DFT results

Formula  Symmetry  System  measured  Functional  Remark  Result
Ba1 Cu1 H6 Ti1  F-43m  ε_[111] = -0.5%, uniaxial  -  PBEsol  doubtful: the cells may differ in a second way, such as a distortion that only some of them made, so their differences needn't come from the stated change  net magnetic moment 0.11 μB/atom
Tl2AlF6  C2/m  -  -  LDA  -  calculated band gap 0.00 eV
Co1 Nb4 W5  P4/mmm  -  -  optB88-vdW  -  density of states within about 0.2 eV of the Fermi level 0.749 states/eV per atom; spin polarisation near the Fermi level -6.01 %; largest spin moment on one atom 1.055 μB
B3 BeTe  -  biaxial ε∥ = -0.8%, (111) plane  unstrained BeTe (zinc blende, F-43m): smallest direct gap = 4.1 eV (300 K, optical reflection)  HSE06  -  calculated smallest direct gap 4.327 eV; hole mass (harmonic mean over directions) 0.277 m_e; energy relative to the unstrained cell 1.346 meV/atom; mean in-plane stress, positive in tension -1.222 GPa
Bi1 Ge1 Te3  P2_1/m  -  -  rev-vdW-DF2  -  formation energy -0.11 eV/atom
Co1 Ru5 W2  Amm2  -  -  r²SCAN+rVV10  -  volume 13.5 Å³/atom
Hf2Co6B  Fm-3m  -  -  PBEsol  -  bulk modulus 219 GPa
Mg6 Se1 Te5  C2/m  -  -  PBEsol  without LO-TO splitting  highest zone-center phonon frequency 290 cm-1
Cd3 S1 Se2  P3m1  ε_[0001] = +1.2%, uniaxial  -  r2SCAN  -  mean transverse strain -0.383 %
Cd1 Te1  R-3m  -  Cd1 Te1 (F-43m): hole mass = 0.72 mₑ (of the heavy hole), shear modulus = 14.2 GPa; Cd1 Te1 (zincblende, F-43m): Young's modulus = 37 GPa  r²SCAN+D3(BJ)  -  hole mass (harmonic mean over directions) 0.401 m_e; shear modulus (Hill average) 11.91 GPa; Young's modulus (Hill average) 30.46 GPa; elastic constant C11 58.78 GPa; elastic constant C12 24.62 GPa
Ag2 Al1 Cu5  C2/m  -  -  PET-OMat-S (machine-learned potential)  -  bulk modulus 120 GPa
Bi1 Ga1 S2  C2/c  -  -  LDA  doubtful: it includes the strain energy of another functional's geometry  formation energy -0.55 eV/atom